Task: estimate the r2SCAN+rVV10 result for CaNb$_{2}$O$_{6}$ (Fm$\bar{3}$m, #225).
Answer: bulk modulus 211 GPa

Task: estimate the evGW0 result for NaBaRhH$_{6}$ (F$\bar{4}$3m, #216).
Answer: calculated energy band gap 5.24 eV

Task: estimate the r2SCAN result for Ca$_{3}$GeSi$_{2}$O$_{9}$ (C2/c, #15).
Answer: bulk modulus 84 GPa

Task: estimate the r2SCAN, against HSE06's band edges result for a fluorine interstitial (F$_\text{i}$) in Mg$_{7}$Al$_{22}$O$_{40}$ (Cm, #8).
Answer: acceptor CTL w.r.t. VBM 1.34 eV and deepest defect transition level, from the nearer of the VBM and CBM 1.34 eV

In experiments on CaCO3 (Pnma), the volume is 11.35 Å³/atom (diffraction).
Task: estimate the r2SCAN result for aragonite CaCO$_{3}$ (Pnma, #62).
Answer: volume per atom 11.2 A^3/atom

Task: estimate the RPA, on RPBE's structures result for the (0001) Sr$_{2}$Rh$_{3}$Cu surface (R$\bar{3}$m, #166).
Answer: E$_{ads}$^RPA(CO) -2.84 eV

Q: What does r2SCAN+rVV10 give for Cu$_{2}$ZnGeTe$_{2}$S$_{2}$ (C2, #5)?
A: The density is 5.43 g cm⁻³, the formation energy with respect to competing phases is 82 meV/atom and the cohesive energy is 3.46 eV per atom.

Task: estimate the r2SCAN result for Ba2Sn(AsO4)2 (R-3m).
Answer: volume per atom 15.3 A^3/atom

Q: What does r2SCAN+U+rVV10, without spin-orbit coupling, averaged at 300 K, over all directions give for beta-BiFeO3 (Pnma)?
A: The average hole effective mass is 1.73 mₑ.

Task: estimate the r2SCAN result for the (201) Zr$_{6}$Sb$_{2}$N surface (C2/m, #12).
Answer: work function Φ 3.83 eV

Q: What does r2SCAN give for AgZr15O32 (P1)?
A: The bulk modulus is 170 GPa.

Task: estimate the HSE06 result for Be$_{2}$Si$_{2}$AsP$_{3}$ (C2, #5).
Answer: volume per atom 17.1 A^3/atom

Q: What does the study of a defect (r2SCAN, against HSE06's band edges) give for substitutional titanium on the indium site (Ti$_\text{In}$) in CuAu-ordered InGaP$_{2}$ (P$\bar{4}$m2, #115)?
A: The defect formation energy (DFE) with E$_{F}$ at the center of the band gap, under defect-favoring growth conditions is 1.72 eV.

When Co (P63/mmc) is measured, the density is 8.9 g/cm³ (hexagonal, 298 K) and the cohesive energy is 425 kJ/mol (heat of atomisation).
Q: What does r2SCAN give for α-Co (P6$_{3}$/mmc, #194)?
A: The density is 9.21 g cm⁻³, the formation energy with respect to competing phases is 34 meV/atom, the cohesive energy is 4.70 eV per atom and the density of states at the Fermi level is 0.79 per eV per atom.

Task: estimate the r2SCAN result for PtIn (P6/mmm, #191) (no spin).
Answer: volume per atom 20.5 A^3/atom

Task: estimate the r2SCAN result for TiTa$_{4}$W$_{3}$ (Pmmm, #47).
Answer: density 16.20 g cm⁻³, formation energy with respect to competing phases 22 meV/atom, cohesive energy 7.61 eV per atom and density of states at the Fermi level 0.84 per eV per atom

Task: estimate the r2SCAN result for the (110) surface of Ti3GaC (Pm-3m).
Answer: γ$_{surf}$ 2.41 J m-2

Q: What does PBEsol give for the (10-10) surface of CaHf3N4 (P63/mmc)?
A: The work function Φ is 2.46 eV.

Task: estimate the a fit to the RPA's screening (on r2SCAN's bands) result for rock-salt PbTe (Fm-3m).
Answer: screening wavenumber 1.14 Å⁻¹

Task: estimate the r2SCAN result for Sc$_{4}$SnO (C2/c, #15).
Answer: bulk modulus 81 GPa

Task: estimate the r2SCAN result for a helium interstitial (He$_\text{i}$) in Hf$_{2}$Ta$_{2}$C$_{3}$ (C2/m, #12).
Answer: E$_{bind}$ (single He interstitial) -3.36 eV, V(host + one He atom) − V(host) 5.2 Å3 and M$_{tot}$(host cell + one He atom) − M$_{tot}$(host cell) 0.00 μB

Q: What does r2SCAN give for the (102) stannite Cu$_{2}$HgSnSe$_{4}$ surface?
A: The H$_{2}$O adsorption energy ΔE$_{ads}$ in the molecular state from r2SCAN is -0.79 eV.

Experimentally, NiSi (Pnma) has a formation enthalpy of -86.3 kJ/mol, or -0.447 eV/atom.
Q: What does PBEsol give for B20 NiSi (P2$_{1}$3, #198)?
A: The ΔH$_{f}$ is -0.50 eV per atom.

Q: What does r2SCAN give for the (123) Sr$_{3}$Ag$_{2}$Ga$_{9}$ surface (Immm, #71)?
A: The γ$_{surf}$ is 0.78 J m-2.